## hexagonal AsSb (P6<sub>3</sub>/mmc, no. 194)
rev-vdW-DF2 results
cell volume per atom: 25.2 Å^3/atom
experiment: AsSb (R-3m): volume = 25.35 Å³/atom (diffraction)

## tetragonal CuCd<sub>2</sub>ScTe<sub>4</sub> (I-42m, no. 121)
HSE03 results
calculated band gap: 1.88 eV

## monoclinic Nb<sub>2</sub>As<sub>2</sub>P (Cm, no. 8)
r2SCAN+SOC results
electronic DOS in a window of about ±0.2 eV centered on the Fermi energy: 0.629 states/eV per atom

## orthorhombic VRu (Imma, no. 74)
PET-OMat-S (machine-learned potential) results
cell volume per atom: 13.6 Å^3/atom
experiment: VRu (Pm-3m): volume = 13.37 Å³/atom (diffraction)

## PbMg5S4Se2 (P3m1)
r2SCAN results
cell volume per atom: 25.4 Å^3/atom

## cubic SrCaFeSnO<sub>6</sub> (F-43m, no. 216)
BEEF-vdW results
reflectance at 589 nm: 36.40 %
589 nm refractive index: 1.718
extinction coefficient at 589 nm: 1.848
193 nm refractive index: 1.942
extinction coefficient at 193 nm: 1.067

## ε-Ag<sub>3</sub>Sn (Pmmn, no. 59)
r2SCAN-L results
cell volume per atom: 19.3 Å^3/atom
experiment: volume = 18.49 Å³/atom (diffraction)

## trigonal Ni<sub>4</sub>Cu<sub>5</sub>Sn<sub>3</sub> (P3m1, no. 156)
r2SCAN results
electronic DOS in a window of about ±0.4 eV centered on the Fermi energy: 0.450 states/eV per atom